Calculated properties

lanthanum copper sulfide LaCu3S3 in R-3, No. 148, Ti(La) center, 1 in every 4 substituted; HSE06; calculated maximum gap around the Fermi energy: 1.747 eV; calculated E_gap (HOMO-LUMO): 1.747 eV; net spin magnetisation per cell: 1 μ_B; maximum site-projected spin moment: 0.937 μ_B
strontium tin oxide SrSnO3 in Imma, No. 74, Mo(Sn) center, 1 in every 8 substituted; PBEsol (remark: doubtful: the cell isn't fully relaxed); calculated maximum gap around the Fermi energy: 2.304 eV; calculated E_gap (HOMO-LUMO): 0.000 eV; vs measured: undoped SrSnO3 (Pnma): band gap 4.1 eV
rubidium sodium zinc sulfide RbNaZnS2 in C2/c, No. 15, V(S) (q = 0) center, 30-atom simulation cell; OFR2; calculated maximum gap around the Fermi energy: 1.824 eV; calculated E_gap (HOMO-LUMO): 1.824 eV
sodium lithium telluride NaLiTe in P-62m, No. 189, Bi(Te) center (next to 6 Li and 3 Na), dopant: Bi, 5.56%; r²SCAN; calculated maximum gap around the Fermi energy: 2.480 eV; calculated E_gap (HOMO-LUMO): 0.000 eV
CaB4O7 in Pmn21, No. 31, Cd(B) center (site 2 of 2), 1 in every 16 substituted; HSE06; calculated maximum gap around the Fermi energy: 4.882 eV; calculated E_gap (HOMO-LUMO): 1.969 eV; net spin magnetisation per cell: 1 μ_B; maximum site-projected spin moment: 0.557 μ_B
Al6As5Sb in C222, No. 21, Al(i) (q = 0) center, 24-atom simulation cell; HSE06; calculated maximum gap around the Fermi energy: 0.366 eV; calculated E_gap (HOMO-LUMO): 0.000 eV
ordered Rb0.8K0.2F in I4/m, No. 87, Cs(Rb) center, 1 in every 12 substituted; r2SCANh; calculated maximum gap around the Fermi energy: 7.277 eV; calculated E_gap (HOMO-LUMO): 7.277 eV
ordered Hf0.5Zr0.5GeO4 in Pm, No. 6; PBEsol0; calculated maximum gap around the Fermi energy: 4.524 eV; calculated E_gap (HOMO-LUMO): 4.524 eV
ordered GaTe0.5Se0.5 in P-6m2, No. 187; HSE06+D3(BJ); calculated maximum gap around the Fermi energy: 0.777 eV; calculated E_gap (HOMO-LUMO): 0.777 eV; vs measured: GaTe0.5Se0.5 (alloy, monoclinic, C2/m): band gap 1.8 eV (nanostructure, photoluminescence)
NiSO4 in Cmcm; M06-2X (remark: not the ground state); calculated maximum gap around the Fermi energy: 9.533 eV; calculated E_gap (HOMO-LUMO): 9.533 eV; maximum site-projected spin moment: 1.816 μ_B; vs measured: ordered moment 2.1 μB (CrVO4 type, for Ni, neutron diffraction)
argutite (GeO2), Br(O) center, 1 in every 16 substituted; r²SCAN; calculated maximum gap around the Fermi energy: 1.567 eV; calculated E_gap (HOMO-LUMO): 0.000 eV; vs measured: undoped GeO2 (rutile, P42/mnm): band gap 4.68 eV (10 K, optical absorption)
SrCdSbBr in R-3m, No. 166, H(i) (q = 0) center, 32-atom simulation cell; HSE06+D3(BJ); calculated maximum gap around the Fermi energy: 0.714 eV; calculated E_gap (HOMO-LUMO): 0.714 eV; net spin magnetisation per cell: 1 μ_B; maximum site-projected spin moment: 0.233 μ_B